Calculated properties

HgZnSSe [R3m], -1.5% biaxial strain in the (0001) plane, other dimensions held by PET-OMAD-S (machine-learned potential) (remark: without LO-TO splitting) -> ω_max(Γ) 305 cm⁻¹
CoPdAg2In [P3m1], +2.4% biaxial strain in the (0001) plane, other dimensions held by GGA-PBEsol (remark: without LO-TO splitting) -> ω_max(Γ) 185 cm⁻¹
cubic Fe₄RuNb [F4̄3m] by r²SCAN (remark: without LO-TO splitting) -> ω_max(Γ) 436 cm⁻¹
GeO2 [P1] by GGA-PBEsol (remark: without LO-TO splitting) -> ω_max(Γ) 962 cm⁻¹; vs experiment: GeO2 (rutile-type, P42/mnm): highest zone-centre phonon 873 cm⁻¹ (300 K, micro-Raman spectroscopy)
tetragonal AgRh₂Y₃ [P4/mmm], -1.5% (001) biaxial strain by GGA-PBEsol (remark: without LO-TO splitting) -> ω_max(Γ) 189 cm⁻¹
triclinic Hg₄Pb₂Se₃S₃ [P1], (001)-plane biaxial strain: +3%, cell clamped out of plane by r²SCAN (remark: without LO-TO splitting) -> ω_max(Γ) 251 cm⁻¹
rhombohedral SnPb₃S₄ [R3̄m] by LDA (remark: without LO-TO splitting) -> ω_max(Γ) 237 cm⁻¹
monoclinic In₅P₃AsSb [Cm], +2.25% (001) biaxial strain by GGA-PBEsol (remark: without LO-TO splitting) -> ω_max(Γ) 309 cm⁻¹
orthorhombic HgCu₂GeSe₂Te₂ [Fmm2], -0.8% (010) biaxial strain by GGA-PBEsol (remark: without LO-TO splitting) -> ω_max(Γ) 243 cm⁻¹
monoclinic germanium(IV) sulfide (GeS₂) [P2₁/c], at the lattice parameters of SiS₂ by PET-OMAD-S+D3(BJ) (machine-learned potential) (remark: without LO-TO splitting) -> ω_max(Γ) 429 cm⁻¹
monoclinic Zn₂BaCs₂Se₃S [Cm] by GGA-PBEsol (remark: without LO-TO splitting) -> ω_max(Γ) 261 cm⁻¹
epsilon-indium monoselenide, +1.2% (0001) biaxial strain by r2SCAN+D3(BJ) (remark: without LO-TO splitting) -> ω_max(Γ) 224 cm⁻¹; vs experiment: unstrained InSe (P-6m2): highest zone-centre phonon 226 cm⁻¹ (Raman scattering)
monoclinic Mg₃CaSe₄ [Cm], -1.2% axial strain in the [010] direction by r²SCAN (remark: without LO-TO splitting) -> ω_max(Γ) 305 cm⁻¹
orthorhombic AlV₅ [Cmmm] by PET-OMat-S (machine-learned potential) (remark: without LO-TO splitting) -> ω_max(Γ) 383 cm⁻¹
monoclinic ZnAg₂SiO₄ [Pc], +1% axial strain in the [001] direction by PET-MAD-S 1.6 (machine-learned potential) (remark: without LO-TO splitting) -> ω_max(Γ) 905 cm⁻¹
trigonal SnSeTe [P3̄m1] by rVV10 (remark: without LO-TO splitting) -> ω_max(Γ) 149 cm⁻¹
cubic V₄NbZr [F4̄3m], +1% axial strain along [111] at fixed cross-section by GGA-PBEsol (remark: without LO-TO splitting) -> ω_max(Γ) 303 cm⁻¹
tetragonal Fe₈B₃C [P422] by GGA-PBEsol (remark: without LO-TO splitting) -> ω_max(Γ) 586 cm⁻¹
tetragonal Bi₂Mg₂NaCs [P4mm] by GGA-PBEsol (remark: without LO-TO splitting) -> ω_max(Γ) 249 cm⁻¹
trigonal TiTa₅C₃ [P3m1] by MACE-MPA-0 (machine-learned potential) (remark: without LO-TO splitting) -> ω_max(Γ) 577 cm⁻¹
cubic PtTiBa₂O₆ [Fm3̄m] by GGA-PBEsol (remark: without LO-TO splitting) -> ω_max(Γ) 751 cm⁻¹
tetragonal Ba₂Cs₂AsSb [P4mm], pressurized to 1 GPa by r2SCAN+D4 (remark: without LO-TO splitting) -> ω_max(Γ) 127 cm⁻¹
ε-tantalum mononitride [P6̄2m], +0.8% (0001) biaxial strain by HSE (remark: without LO-TO splitting) -> ω_max(Γ) 693 cm⁻¹
rhombohedral AlIn₃P₃Sb [R3m] by r²SCAN (remark: without LO-TO splitting) -> ω_max(Γ) 373 cm⁻¹
CdI2-type nickel dioxide, +0.8% axial strain in the [11̄00] direction by HSE06+D3 (remark: without LO-TO splitting) -> ω_max(Γ) 707 cm⁻¹
LuBS3 [C2/m] by GGA-PBEsol (remark: without LO-TO splitting) -> ω_max(Γ) 693 cm⁻¹
zinc-blende BP [F-43m], -0.8% uniaxial strain along [001] by GFN1-xTB (tight binding) (remark: without LO-TO splitting) -> ω_max(Γ) 787 cm⁻¹; vs experiment: unstrained BP (zinc blende, F-43m): highest zone-centre phonon 794 cm⁻¹ (300 K, Raman scattering)
monoclinic Al₂Zn₄In [C2/m] by r²SCAN (remark: without LO-TO splitting) -> ω_max(Γ) 372 cm⁻¹
Sc2MoAl2Ga [C2/m], +1.8% shear strain between [010] and [100] by HSE (remark: without LO-TO splitting) -> ω_max(Γ) 428 cm⁻¹
geikielite (magnesium metatitanate), +3% (112̄0) biaxial strain by GGA-PBEsol (remark: without LO-TO splitting) -> ω_max(Γ) 687 cm⁻¹; vs experiment: unstrained MgTiO3 (R-3): highest zone-centre phonon 714 cm⁻¹ (powder, 293 K, Raman spectroscopy)
tetragonal ZnRu₃V₂ [P4/mmm], -1.6% axial strain in the [001] direction by PET-OMAD-S (machine-learned potential) (remark: without LO-TO splitting) -> ω_max(Γ) 321 cm⁻¹
tetragonal Dy₂AsO₂ [I4/mmm] by SevenNet-l3i5 (machine-learned potential) (remark: without LO-TO splitting) -> ω_max(Γ) 550 cm⁻¹